First-principles data

## C4H8N10O8 [P-1, No. 2], at a pressure of 3 GPa
rVV10 results
volume: 8.7 Å³/atom
measured: C4H8N10O8 (P-1) at ambient pressure: volume = 9.79 Å³/atom (296 K, diffraction)

## Bi2RuAlO6 [R-3m], on the lattice of Bi2RuFeO6
DFT (r2SCAN) results
density of states within about 0.2 eV of the Fermi level: 0.294 states/eV per atom
spin polarisation near the Fermi level: -100 %
largest spin moment on one atom: 0.792 μB

## ZrMo2O8 [C2/m], +1.6% uniaxial strain along [001]
HSE06+D3(BJ) results
calculated band gap: 4.32 eV

## GeSi2O6 [C222, No. 21], -1.6% (001) biaxial strain
DFT (r2SCAN) results
mean electron mass: 0.54 m_e

## sodium silver gallium chloride (NaAg2GaCl6) [R3, No. 146], constrained to the NaAg2InCl6 lattice
DFT (PBEsol) results
mean distance to the nearest neighbour: 2.489 Å
mean distance from the Ga site to its 6 nearest neighbours: 2.404 Å

## intermetallic Ni2PdIn2 [P3m1, No. 156]
MACE-MPA-0 (machine-learned potential) results
remark: without LO-TO splitting
top optical phonon: 228 cm-1

## Sn3S4Te2 [P3m1], +1% biaxial strain in the (0001) plane
SCAN+rVV10 results
density of states within about 0.2 eV of the Fermi level: 0.241 states/eV per atom
energy relative to the unstrained cell: 1.600 meV/atom
mean in-plane stress, positive in tension: 0.933 GPa

## potassium silver arsenide (K5AgAs2) [R-3m, No. 166]
hybrid DFT (HSE06) results
calculated band gap: 1.22 eV

## GaSCl [Amm2], +1.5% biaxial strain in the (001) plane
rev-vdW-DF2 results
hole mass (harmonic mean over directions): 1.768 m_e
energy relative to the unstrained cell: 1.955 meV/atom
mean in-plane stress, positive in tension: 1.013 GPa

## C11H17NO3 [P1, No. 1], under uniaxial strain of -0.75% in the [001] direction
r2SCAN+D3(BJ) results
remark: doubtful
mean electron mass: 4.87 m_e

## manganese rhodium chloride (MnRhCl6) [C2, No. 5], parallel spins
DFT-LDA results
net moment: 0.50 μB/atom

## C6H10Br2HgN2S4 [P-1, No. 2], at a pressure of 1.5 GPa
HSE06+D3 results
calculated smallest direct gap: 4.042 eV

## Ba4BiO6 [R-3c]
hybrid DFT (HSE06) results
density of states within about 0.4 eV of the Fermi level: 0.227 states/eV per atom

## Ta2MoMn [Fm-3m]
DFT-LDA results
energy of formation: -0.19 eV/atom

## Pd5Ag2Cu2Sn3 [Imm2], -1.2% uniaxial strain along [001]
DFT (PBEsol) results
volume: 15.9 Å³/atom

## SnCd3S3Se [P4/mmm, No. 123]
SOGGA results
remark: doubtful: it includes the strain energy of another functional's geometry
energy of formation: -0.47 eV/atom

## intermetallic TiMo4In [F-43m, No. 216]
MS-B86bl results
density of states within about 0.2 eV of the Fermi level: 0.853 states/eV per atom

## yttrium scandium aluminum nitride (YSc2Al2N5) [R3m, No. 160]
SevenNet-0 (machine-learned potential) results
lowest optical phonon at the zone centre (negative if imaginary): 81.23 cm⁻¹

## intermetallic Ir7Al [I4/mmm, No. 139]
HSE12 results
volume: 13.9 Å³/atom

## GeSi7 [P-4m2, No. 115]
PET-OMAD-S (machine-learned potential) results
volume: 20.3 Å³/atom

## barium zinc molybdenum oxide (Ba2ZnMoO6) [Fm-3m, No. 225]
DD-RSH-CAM results
calculated band gap: 4.57 eV

## intermetallic CaAuGa6 [P4/mmm, No. 123], at a pressure of 5 GPa
DFT (r2SCAN) results
lattice constant a: 4.213 Å
lattice constant c: 8.218 Å
density: 7.460 g/cm³
mean distance to the nearest neighbour: 2.590 Å
shortest distance from Ca to its first shell of neighbours: 3.211 Å
longest distance from Ca to its first shell of neighbours: 3.348 Å

## Zn4Cd3SSe6 [Cm, No. 8], under uniaxial strain of +1.5% in the [010] direction
BLYP results
calculated smallest direct gap: 1.002 eV

## Sc3Sb2Te [P-3m1], on the lattice of Y3Sb2Te
DFT (PBEsol) results
density of states within about 0.2 eV of the Fermi level: 0.451 states/eV per atom
shear modulus (Hill average): 26.49 GPa
Young's modulus (Hill average): 63.18 GPa
elastic constant C11: 69.30 GPa
elastic constant C12: 16.74 GPa
elastic constant C13: 17.58 GPa